Compound & Space group & Case & Theory & Result & expt. \\
\hline
tetragonal O4SiZn2 & I-42d & - & HSE06 & mean atomic volume 11.4 Å³/atom & O4SiZn2 (R-3): volume 12.52 Å³/atom (diffraction) \\
orthorhombic Hf3Ir2Os4Sc3 & Pmm2 & - & r²SCAN & density ρ 14.95 g/cm³; energy above the lowest-energy combination of other phases 12 meV/atom; cohesive energy (E_coh) 7.34 eV/atom; N(E_F) 0.17 per eV per atom & - \\
Fe3Be2Si3 & P4/mmm & (111) surface, no spin & PBEsol & work function 4.73 eV & - \\
monoclinic BrHSi & P21/m & - & rev-vdW-DF2 & mean atomic volume 22.8 Å³/atom & - \\
ZrNb8 & I4/mmm & - & r²SCAN & modulus of elasticity in shear 21 GPa; E-modulus 61 GPa & - \\
trigonal ClGaS & P3m1 & - & r2SCAN+rVV10 & bulk modulus 30 GPa & - \\
rhombohedral Bi3Br2PTe2 & R3m & - & rev-vdW-DF2 & mean atomic volume 32.2 Å³/atom & - \\
monoclinic La2MnNiO6(11-2) & - & - & r2SCAN+U & surface formation energy 1.36 J m⁻² & - \\